{"compound": "Au1 Ca1 N1 Sr1", "space_group": "Cmcm", "method": "r2SCAN", "a [angstrom]": 3.700, "length of lattice vector b [angstrom]": 18.98, "unit cell dimension c [angstrom]": 4.937, "D_calc [g/cc]": 6.488, "average nearest-neighbor distance ⟨dNN⟩ [angstrom]": 2.585}
{"compound": "Pb2ZnSnS4", "space_group": "R-3m", "method": "PET-OMAD-S (machine-learned potential)", "incompressibility [GPa]": 62}
{"compound": "Heusler Co2MnGa", "space_group": "Fm-3m", "system": "-2.4% strain applied along the [110] axis", "experimental value": "unstrained Co2MnGa (L2_1 full Heusler, Fm-3m): band gap = 0 eV (metallic, no gap)", "method": "r2SCAN", "calculated band gap [eV]": 0.0}
{"compound": "LaFe", "space_group": "Cmcm", "system": "on the lattice of LaPd", "method": "HISS", "magnetic moment per atom [μB/atom]": 1.1}